Calculated properties

SCAN gives Mn2C (Pnnm) (+1.6% uniaxial strain along [010]) an electronic density of states near the Fermi level (within about 0.2 eV) of 0.457 states/eV per atom, a spin polarisation of the electronic states near the Fermi level of -17.87 % and a highest spin magnetic moment among all atomic sites of 2.756 Bohr magnetons. PBEsol gives Zr2Rh (I4/mmm) a formation energy of -0.58 eV per atom. PBEsol gives Ba2Zn7Al (P-4m2) a crystallographic density Dx of 5.948 g/cm^3, a mean nearest-neighbour (NN) spacing of 2.758 Å and an average nearest-neighbor distance at the 16-coordinate Ba site of 3.451 Å. PET-OMat-S (machine-learned potential) gives MgSc2Rh (P4/mmm) (on the lattice of MgSc2Co) a bulk elastic modulus of 50 GPa. r2SCAN+D3(BJ) gives arsenic (R-3m) a mh* (harmonic average over directions) of 1.078 m₀. Experiment gives As (orthorhombic black-phosphorus type, Cmce) a hole mass of 0.61 m_e (along a, 90 K, NanoARPES). HSE06 predicts that BaCdBiBr (P4/nmm) has a calculated energy band gap of 0.00 eV. HSE06 gives Sr3Sc3Ge2NbO14 (P321) a crystallographic density Dx of 4.337 g/cm^3, a mean nearest-neighbour (NN) spacing of 1.951 Å, an a of 8.483 Å, a length of lattice vector c of 5.284 Å and an average nearest-neighbor distance at the 4-coordinate Sc site of 2.017 Å. SCAN+rVV10 gives Nb2MoO8 (C2/m) a calculated energy band gap of 0.15 eV.